At the DFT (LDA) level, bct Sn in #139 shows a θD^el of 117.7 K. As measured, Sn (white, I41/amd) has a Debye temperature of 189 K.
At the DFT-PBEsol level, ZnGeN2 in R-3m shows a θD^el of 590.0 K.
According to DFT-r2SCAN, Ca3SiS in Imma has a θD^el of 318.4 K.
According to PET-MAD-S 1.6 (machine-learned potential), monoclinic InGa2N2As in #8 has a θD^el of 400.1 K.
At the DFT-PBEsol level, rhombohedral PbGeSTe in #160 shows a θD^el of 211.4 K.
According to SevenNet-l3i5 (machine-learned potential), rock-salt InN has a θD^el of 452.5 K. Measurements on InN (P63mc) find a Debye temperature of 660 K (298 K).
According to DFT-PBEsol, rhombohedral Sc2InAl2N5 in #166 has a θD^el of 802.3 K.
According to DFT (LDA), trigonal GaAlN2 in #156 has a θD^el of 742.0 K.
According to DFT-r2SCAN, monoclinic TiGe2O6 in #5 has a θD^el of 287.5 K.
At the MACE-MPA-0 (machine-learned potential) level, rhombohedral LiCuH2 in #166 (started as C2/m) shows a θD^el of 378.6 K.
According to DFT-PBEsol, tetragonal TiNbCN in #123 has a θD^el of 833.8 K.
According to DFT (LDA), CaGe2 in P63mc has a θD^el of 338.1 K.
According to DFT-r2SCAN, SrCa2F6 in P-3m1 has a θD^el of 450.7 K.
At the DFT-PBEsol level, zinc-blende HgTe shows a θD^el of 138.2 K. Experimentally, it has a Debye temperature of 142 K (zinc blende, from elastic constants).
At the DFT-PBE level, orthorhombic InAlPSb in #25 (on the lattice of InGaPSb) shows a θD^el of 280.6 K.
At the GFN1-xTB (tight binding) level, hexagonal GaP in #194 shows a θD^el of 282.7 K. In experiments on GaP (zincblende, F-43m), the Debye temperature is 460 K (0 K).
According to DFT-r2SCAN, 4H-C has a θD^el of 2279 K. Measurements on C (diamond, 3-layer polytype, Fd-3m) find a Debye temperature of 1860 K (calorimetric, fitted where Cm = half of 3R).
At the PET-OMat-S (machine-learned potential) level, Ga2AlNAs2 in Imm2 shows a θD^el of 395.2 K.
According to DFT-r2SCAN, cubic TiCo in #221 (remark: not the ground state) has a θD^el of 507.3 K. Measurements on it find a Debye temperature of 400 K (from elastic constants, quoted from Siethoff).
According to DFT-PBE, orthorhombic GaInPSb in #25 has a θD^el of 261.6 K.
At the MACE-MPA-0 (machine-learned potential) level, HgMnTe2 in Cm shows a θD^el of 158.7 K.
According to DFT-PBE, orthorhombic CdZnAs4 in #22 has a θD^el of 231.9 K.
According to DFT-PBE, marcasite-type RuAs2 in #58 has a θD^el of 462.5 K.
According to GFN1-xTB (tight binding), orthorhombic Al5P3As2 in #44 has a θD^el of 409.3 K.
According to MACE-MPA-0+D3(BJ) (machine-learned potential), CaZrO3 in R-3 has a θD^el of 486.7 K.
At the PET-OMAD-S (machine-learned potential) level, monoclinic In3AlSb2As2 in #5 shows a θD^el of 225.1 K.
At the DFT (LDA) level, rhombohedral InBAsSb in #160 shows a θD^el of 318.4 K.
According to DFT-PBEsol, wurtzite SiGe has a θD^el of 451.5 K.
At the DFT-PBEsol level, wurtzite AlN shows a θD^el of 917.5 K. In experiments on it, the Debye temperature is 970 K (300 K).
At the GFN1-xTB (tight binding) level, orthorhombic Ga3AlP3Sb in #38 shows a θD^el of 335.3 K.
At the DFT-PBE level, orthorhombic MnSiO4 in #65 (remark: not the ground state) shows a θD^el of 893.6 K.
At the DFT-r2SCAN level, tetragonal NaAgTe in #129 shows a θD^el of 175.6 K.